Simulation summary

Compound, Space group, Theory, Elastic Debye temperature [K], lab value
TiRh2Li, P4/mmm, HSEsol, 424.2, -
AcAg2BSe4, I222, DFT-PBEsol, 214.9, -
BaSrCo2Ga2Sn4, Amm2, DFT-PBEsol, 243.6, -
CsRbGe2F6, Pm, DFT-PBEsol, 162.9, -
Na3Sr3AsSb2, P-62m, rVV10, 254.4, -
BaSrMgIn, F-43m, DFT-PBEsol, 187.1, -
barium molybdate, P2_1/m, PET-OMAD-S (machine-learned potential), 220.7, "BaMoO4 (I41/a): Debye temperature = 295 K (calorimetric, relaxation calorimetry at very low temperatures)"
ZrAuCu, P-6m2, DFT-PBEsol, 281.5, -